Simulation summary

ZrSiC₂ (space group R3m) (pressure: 20 GPa) was studied in r²SCAN, where its a-axis length equals 3.185 Å, its cell parameter along the c axis equals 16.49 Å, its volumetric mass density equals 4.929 g cm⁻³, its mean nearest-neighbor separation equals 1.913 Å, its shortest Si nearest-neighbour distance equals 1.837 Å and its d_max from Si to its first coordination shell equals 1.915 Å.
Heusler LuNi2Sn (space group Fm-3m) was studied in DFT-LDA, where its average DOS within approximately ±0.2 eV of the Fermi level equals 0.627 states/eV per atom and its average Fermi velocity equals 4.040 10⁵ m/s.
Within GGA-PBE, B2 MgY (space group Pm-3m) is found to have an atomic volume of 27.4 Å3/atom. In the lab, it shows a volume of 27.65 Å³/atom (diffraction).
Within GGA-PBE, rutile tin(IV) oxide (space group P4₂/mnm) is found to have an atomic volume of 12.6 Å3/atom. Experimentally, it has a volume of 11.92 Å³/atom (diffraction).